DFT results

MACE-MPA-0 (machine-learned potential) predicts that tetragonal LaCuTi2O6 (space group #123) has a bulk modulus B0 of 203 GPa. DFT (PBE) predicts that Sr3CdF8 (space group Pm-3m) has a bulk modulus B0 of 72 GPa. PET-OMAD-S (machine-learned potential) gives InAl2P3 (space group P3m1) a bulk modulus B0 of 76 GPa. DFT (PBEsol) gives Sc2GeSiO7 (space group Cm) a bulk modulus B0 of 148 GPa. rigid-ion Morse (force field) gives Sn3GeO8 (space group R-3) a bulk modulus B0 of 244 GPa. SevenNet-l3i5 (machine-learned potential) gives NaScPd6O8 (space group Pm-3) a bulk modulus B0 of 147 GPa. PET-OMAD-S+D3(BJ) (machine-learned potential) predicts that alpha-beryllium chloride (space group #72) has a bulk modulus B0 of 13 GPa. DFT (PBE) gives orthorhombic gold (Au) (space group #63) a bulk modulus B0 of 136 GPa. In the lab, Au (fcc, Fm-3m) shows a bulk modulus of 171 GPa (298 K, from elastic constants). SevenNet-l3i5 (machine-learned potential) gives rhombohedral Zr3Mo3GaSn (space group #146) a bulk modulus B0 of 151 GPa. r2SCAN meta-GGA gives body-centered cubic potassium a bulk modulus B0 of 4 GPa. Experiment gives K (Im-3m) a bulk modulus of 3.2 GPa (bcc, 298 K). PET-MAD-S 1.6 (machine-learned potential) gives trigonal GaIn2B3Sb6 (space group #156) a bulk modulus B0 of 59 GPa. DFT (PBEsol) predicts that rhombohedral BaSrNI (space group #160) has a bulk modulus B0 of 43 GPa. DFT (PBEsol) predicts that trigonal GaAl2As3 (space group #156) has a bulk modulus B0 of 72 GPa. PET-MAD-S 1.6+D3(BJ) (machine-learned potential) gives CdI2-type hafnium diselenide a bulk modulus B0 of 41 GPa. MACE-MPA-0 (machine-learned potential) predicts that monoclinic SnGeSi4N8 (space group #6) has a bulk modulus B0 of 183 GPa. DFT (PBE) gives hexagonal GaNbC2 (space group #186) a bulk modulus B0 of 152 GPa. optB88-vdW gives cubic AuIn2 (space group #225) a bulk modulus B0 of 53 GPa. r2SCAN meta-GGA gives cubic perovskite thallium manganese fluoride (in the KMnF3 lattice) a bulk modulus B0 of 92 GPa. Stillinger-Weber (force field) predicts that rhombohedral Zn4S2SeTe (space group #160) has a bulk modulus B0 of 98 GPa. SevenNet-l3i5 (machine-learned potential) gives cubic InScO3 (space group #221) a bulk modulus B0 of 121 GPa. PET-OMat-S (machine-learned potential) predicts that trigonal TiSiC2 (space group #156) has a bulk modulus B0 of 175 GPa. rigid-ion Morse (force field) predicts that cubic CoZnCr4O8 (space group #216) has a bulk modulus B0 of 188 GPa. DFT (PBEsol) predicts that LuB6 (space group Pm-3m) has a bulk modulus B0 of 179 GPa. MACE-MPA-0 (machine-learned potential) gives trigonal Hf3MoNb2N6 (space group #164) a bulk modulus B0 of 263 GPa. DFT (PBEsol) predicts that B8 magnesium telluride has a bulk modulus B0 of 50 GPa. vdW-DF-cx predicts that B1 scandium nitride has a bulk modulus B0 of 206 GPa. When it is measured, the bulk modulus is 221 GPa (powder, synchrotron XRD in a diamond anvil cell to 53.9 GPa). PET-OMat-S (machine-learned potential) gives WMoNi5Ir (space group Amm2) a bulk modulus B0 of 245 GPa. optB88-vdW predicts that trigonal platinum disulfide (PtS2) (space group #164) (remark: doubtful: it relaxed to a cell whose proportions differ from the given one's by over 8%) has a bulk modulus B0 of 51 GPa. DFT (PBEsol) gives L10 PdFe a bulk modulus B0 of 197 GPa. MACE-MPA-0 (machine-learned potential) predicts that hexagonal Rb6AuCuO2 (space group #187) has a bulk modulus B0 of 10 GPa. SevenNet-0 (machine-learned potential) predicts that ScGaAl4N6 (space group P3m1) has a bulk modulus B0 of 185 GPa. DFT (PBEsol) predicts that trigonal zinc silicon nitride (ZnSiN2) (space group #156) has a bulk modulus B0 of 184 GPa.